The As_S defect (site 1 of 8) in tantalum tungsten molybdenum sulfide TaW2MoS8 (space group Cm) (1/32 substitution) was studied in MACE-MPA-0 (machine-learned potential) (remark: doubtful: it includes the strain energy of another functional's geometry), where its substitutional energy equals 1.63 eV. The (010) surface of CsSnFBr2 (space group P21/m) (10.9 Å film) was studied in vdW-DF3-opt1, where its IP equals 5.17 eV. ordered Cd0.8Hg0.2S0.2Te0.8 (11-20) (space group R3m) (6.8 Å slab) was studied in DFT-r2SCAN, where its electron affinity (EA) equals 3.84 eV. Within BLYP+D3(BJ), the (010) surface of calcium arsenide CaAs2 (space group P2_1/m) (9.4 Å slab) (remark: doubtful: it includes the strain energy of another functional's geometry) is found to have a surface energy of 1.17 J m⁻². Within BEEF-vdW, Sc substituting for Zr (site 1 of 2) in ZrCuGa (space group P-6m2) (1 in 12) is found to have a density of states within about 0.4 eV of the Fermi energy of 0.633 states/eV per atom. The (100) surface of LaPdAgSn2 intermetallic (space group P4/nmm) (9.1 Å slab) was studied in DFT-HSE06, where its calculated bandgap equals 0.00 eV. SrMgAg5 (space group I-4m2) was studied in DFT-HSE06, where its calculated bandgap equals 0.00 eV. Within DFT-PBEsol, Pb4Sn4Se2Te3S3 (space group C2/m) is found to have an arithmetic mean of the Voigt and Reuss shear moduli of 29.10 GPa, a Young's modulus E in the Hill approximation of 73.79 GPa, a highest zone-center phonon frequency of the computed cell of 187.9 cm-1, a Hill-averaged Poisson ratio of 0.268, a longitudinal wave velocity of the polycrystalline aggregate of 3.582 km/s and a shear sound speed (polycrystalline) of 2.017 km/s. Within DFT-r2SCAN, Sn substituting for Cu in Cu2ZnGeTe4 (space group I-42m) (1 in 8) is found to have a calculated largest eigenvalue gap in the neighborhood of the Fermi level of 0.265 eV and a calculated highest occupied to lowest unoccupied eigenvalue gap of 0.000 eV. Within DFT (LDA), the Zn_Ni defect in platinum nickel phosphide Pt5NiP (space group P4/mmm) (1/4 substitution) (remark: doubtful: the cells may be in different spin or electronic states, so their differences needn't come from the stated change) is found to have a net spin magnetization integrated over the cell of 0.002 μ_B. Within mBEEF, Hf4W2Al5Sn intermetallic (space group Cm) (close dopant pair) is found to have a density of states within about 0.4 eV of the Fermi energy of 0.587 states/eV per atom. Within vdW-DF-cx, the (100) surface of NaBGeO4 (space group I-4) (7.2 Å film) (remark: doubtful: it includes the strain energy of another functional's geometry) is found to have a surface energy of 0.85 J m⁻². Within DD-RSH-CAM, Cd substituting for Mg (site 2 of 2) in β-MgMoO4 (space group C2/m) (1 in 8) is found to have a calculated largest eigenvalue gap in the neighborhood of the Fermi level of 7.451 eV and a calculated highest occupied to lowest unoccupied eigenvalue gap of 7.451 eV. Measurements on undoped MgMoO4 (C2/m) find a band gap of 4.97 eV (single crystal, optical absorption edge). The (100) surface of RhCo8 intermetallic (space group I4/mmm) (11.2 Å slab) was studied in DFT-r2SCAN, where its density of states within about 0.2 eV of the Fermi energy equals 0.759 states/eV per atom, its spin polarisation of the electronic states near the Fermi level equals -66.68 % and its maximum site-projected spin moment equals 2.178 μ_B. Within DFT-r2SCAN, the Cr_Cu defect in güggenite (MgCu2O3) (1/16 substitution) is found to have an a of 4.025 Å, a unit-cell parameter b of 9.338 Å, a c-axis length of 3.170 Å, an avg. dopant–NN distance (4 neighbors) of 1.974 Å and a change in cell volume per atom of -0.358 %. The P_i (q = 0) defect in silver phosphide Ag8P (space group I4/mmm) (supercell of 27 atoms, under silver-rich conditions) was studied in MS1 (remark: doubtful: it includes the strain energy of another functional's geometry), where its defect formation energy equals -0.49 eV.